{"formula": "Sn8S5SeTe2", "sg": "P2/m", "xc": "MACE-MPA-0 (machine-learned potential)", "E_f [eV per atom]": -0.36}
{"formula": "C14H6Br2O2", "sg": "P-1", "expt.": "volume 11.91 Å³/atom (100 K, diffraction)", "xc": "HSE06+D3(BJ)", "atomic volume [Å^3/atom]": 11.7}